DFT results

| compound | symmetry | case | method | mean atomic volume [Å³/atom] | expt. |
|---|---|---|---|---|---|
| rhombohedral cobalt metastannate | No. 148 | under uniaxial strain of -1% in the [0001] direction | PET-OMat-S (machine-learned potential) | 11.7 | - |
| triclinic C$_6$H$_{12}$Cl$_2$HgN$_4$Se$_3$ | No. 2 | - | r2SCAN+D3(BJ) | 13.2 | - |
| monoclinic Cu$_4$HgSe$_6$Sn$_2$Te$_2$Zn | No. 8 | - | PET-OMAD-S (machine-learned potential) | 24.7 | - |
| tetragonal Ba$_2$LaO$_6$Sb | No. 123 | - | MACE-MPA-0 (machine-learned potential) | 17.1 | - |
| monoclinic lanthanum yttrium oxide | No. 13 | - | SevenNet-0 (machine-learned potential) | 15.2 | - |
| orthorhombic NbSn$_2$ | No. 70 | under 3 GPa pressure | SevenNet-0 (machine-learned potential) | 22.0 | NbSn2 (Fddd) at ambient pressure: volume 22.19 Å³/atom (diffraction) |
| orthorhombic Al$_2$CoNi | No. 51 | -1% biaxial strain parallel to (010) | PBEsol | 11.4 | - |
| rhombohedral C$_4$Cl$_3$CoO$_4$Si | No. 146 | - | HSE06+D3 | 20.0 | - |
| monoclinic Al$_5$Co$_2$Cu$_2$Ir | No. 12 | - | r²SCAN | 13.4 | - |
| tetragonal Hf$_5$Zn$_3$ | No. 123 | -3% biaxial strain parallel to (001) | r²SCAN | 18.7 | - |
| hexagonal B$_2$C$_2$LiNa | No. 187 | - | r²SCAN | 8.5 | - |
| orthorhombic Pd$_5$Re | No. 65 | - | PBEsol | 14.4 | - |